Simulation summary

Ti-Pd-Cu compound Ti₂PdCu₂ in No. 71, without spin polarization by r²SCAN => ρ_calc 7.81 g/cm^3, cohesion energy 4.50 eV/atom, Fermi-level density of states 0.739 per eV per atom
Nb-Pt-Zn compound NbPt₂Zn in No. 139, neutral V_Nb defect by r²SCAN => total magnetic moment change ΔM upon vacancy formation -1.95 μ_B
barium lead magnesium oxide (Ba₃Pb₂MgO₈) in No. 6 by r²SCAN => volume per atom 16.7 Å3/atom
Ba2V2O7 in P-1 by r²SCAN+U => volume per atom 16.4 Å3/atom
CaLaFeWO₆ in No. 1 by r²SCAN+U => compression modulus 152 GPa
nickel palladium silicide (Ni₇PdSi₈) in No. 2, (001) face, without spin polarization by r²SCAN => surface energy γ 1.82 J m-2
TiIrZn in P63/mmc, (10-13) surface by r²SCAN => work function 4.08 eV
Tm-Pt compound TmPt in No. 62 by r²SCAN => enthalpy of formation -1.44 eV/atom [experiment: formation enthalpy = -242 kJ/mol, or -1.254 eV/atom (powder, direct synthesis calorimetry)]
barium nickel silicide (BaNiSi₂) in No. 63 by r²SCAN => mean E_vac for a set of vacancies 1.38 eV
CrB-type ZrNi, (111) face, without spin polarization by r²SCAN+rVV10 => work function 3.94 eV
NaNbO3 in R3c, (01-12) surface by r²SCAN => surface energy γ 0.88 J m-2
triclinic Sn₂P₂O₇ by r²SCAN => enthalpy of formation -2.06 eV/atom